Ba2Bi2O2S3 [C2/m], (100) in-plane biaxial strain of -1.5%
functional: CHGNet 0.3.0 (machine-learned potential)
atomic volume: 25 Å³ per atom

Zr2SnS5Te [P1]
functional: LDA
atomic volume: 23 Å³ per atom

Ca3At4I2 [P-1]
functional: PET-MAD-S 1.6+D3(BJ) (machine-learned potential)
atomic volume: 42 Å³ per atom

aluminum [P6/mmm]
functional: EAM (force field)
atomic volume: 18 Å³ per atom
measured: Al (Fm-3m): volume = 16.60 Å³/atom (diffraction)

La3As2Bi [P-3m1]
functional: HSE06
atomic volume: 32 Å³ per atom

2H-CuAlO2 [P63/mmc], -1% biaxial strain in the (11-20) plane
functional: r2SCAN
atomic volume: 10 Å³ per atom
measured: unstrained CuAlO2 (P63/mmc): volume = 9.99 Å³/atom (diffraction)

TaMoS3Te [P3m1]
functional: r²SCAN+D3(BJ)
atomic volume: 20 Å³ per atom

InAlN2 [R3m]
functional: r2SCAN
atomic volume: 13 Å³ per atom

Mg3VO4 [P2/c], (100) in-plane biaxial strain of -2.4%
functional: PBEsol
atomic volume: 9 Å³ per atom

TiTaPtAl5 [Pmm2]
functional: HISS
atomic volume: 15 Å³ per atom

ordered BeS0.5Se0.5 [P-4m2]
functional: PBEsol
atomic volume: 16 Å³ per atom

Pd3Ag [Pm-3m], -2.25% biaxial strain in the (001) plane
functional: PBEsol
atomic volume: 15 Å³ per atom